Simulation summary

## tetragonal Pb2CsCl5, at 2 GPa
DFT (PBEsol) results
calculated band gap: 3.60 eV
experiment: Pb2CsCl5 (I4/mcm): optical gap = 4.27 eV (from a direct Tauc plot, at an unstated temperature, by optical absorption, on a thin single-crystal plate)

## Sn2CuAgNi4 (space group P4/mmm, tetragonal), +0.75% shear strain between [100] and [001]
DFT (LDA) results
near-Fermi-level density of states (DOS, window half-width ≈ 0.2 eV): 0.612 states/eV per atom